Computed values

rhombohedral Al3B2As5 (R3m), (10-10)-plane biaxial strain: -1.2% by PET-OMat-S (machine-learned potential) (remark: without LO-TO splitting) => highest phonon wavenumber at q = 0 (without LO–TO splitting) 670 cm-1
rhombohedral Cd3BeSeTe3 (R3m) by r²SCAN => volume per atom 30.7 A^3/atom
L12 Ni3Ge, +1.6% strain applied along the [111] axis by GGA-PBEsol (remark: without LO-TO splitting) => highest phonon wavenumber at q = 0 (without LO–TO splitting) 300 cm-1
orthorhombic TiHfGe2O8 (Cmmm) by r²SCAN => volume per atom 10.4 A^3/atom
Ga5AlP4Sb2 (Pmm2), -0.75% biaxial strain in the (001) plane by GGA-PBEsol => lowest Γ-point phonon frequency excluding acoustic modes (imaginary reported as negative) 47.22 cm-1
MgZn4S4Se (R3m) by r²SCAN => lowest Γ-point phonon frequency excluding acoustic modes (imaginary reported as negative) 43.19 cm-1, mean high-frequency relative permittivity 5.223, orientationally averaged refractive index in the long-wavelength limit 2.285, birefringence n_∥ − n_⊥ relative to the optic axis -0.022
orthorhombic Al4GaP2As3 (Imm2) by GGA-PBEsol => E_f -0.46 eV per atom
rhombohedral ZrS2 (R-3m), (0001)-plane biaxial strain: +3% by vdW-DF2 => E_strain 18.83 meV per atom, average in-plane stress (σ_xx + σ_yy)/2 (tensile > 0) 3.798 GPa
monoclinic ordered CdBr1.25Cl0.75 (Pm) by HSE06+D3(BJ) (remark: doubtful) => hole conductivity effective mass (directional harmonic mean) 1.546 m0
monoclinic Na3KSiCN4 (Cm) by r²SCAN => volume per atom 15.8 A^3/atom
rhombohedral PdY2Te (R3m) by GGA-PBEsol => room-temperature resistivity 80.2 uOhm cm
tetragonal MgBaAsF (P4/nmm) by r²SCAN => ρ_calc 4.569 g/cm³, ⟨d_NN⟩ 2.666 angstrom, lattice parameter along the a axis 4.398 angstrom, cell parameter along the c axis 9.604 angstrom, average nearest-neighbor distance at the 4-coordinate As site 2.682 angstrom [observed: a = 4.386, c = 9.592 Å (LaOAgS-type (1111) tetragonal, 293 K, powder XRD)]
rhombohedral LiGeP (R3m) by r2SCAN+rVV10 => hole conductivity effective mass (directional harmonic mean) 0.456 m0
tetragonal ordered Sc0.5Al0.5N (P-4m2), (110)-plane biaxial strain: +1% by WC => calculated band gap E_g 2.04 eV
monoclinic HfO2 (P21/c), at 6 GPa by LDA => calculated band gap E_g 3.93 eV [observed: HfO2 (monoclinic, P21/c) at ambient pressure: band gap 5.7 eV]
Au2In3 (P-3m1), on the lattice of Ir2In3 by r²SCAN => ρ_0λ along c 10.38 10⁻¹⁶ Ω m²
tetragonal SnCdLi2S4 (I-42m), (001)-plane biaxial strain: -1.5% by r²SCAN => ε(0) 7.7
TaNb2WP4 (Pmm2) by r²SCAN => E_f -0.92 eV per atom
monoclinic TaCa2N3 (C2/c) by HSEsol => calculated band gap E_g 2.19 eV
MgLuZn (P-62m), on the lattice of MgLaZn by BEEF-vdW => DOS near E_F (about ±0.2 eV) 0.818 states/eV per atom
monoclinic Zn2HgSe3 (Cc) by GGA-PBEsol => bulk modulus B_0 60 GPa
MgSn2S3 (I4/mmm) by PET-OMAD-S (machine-learned potential) => E_f -0.76 eV per atom
orthorhombic SiCN2 (Pmn21) by AM05 => mean high-frequency relative permittivity 5.546, orientationally averaged refractive index in the long-wavelength limit 2.355
rhombohedral Al4HgAs4Se (R3m) by GGA-PBEsol => hole conductivity effective mass (directional harmonic mean) 0.239 m0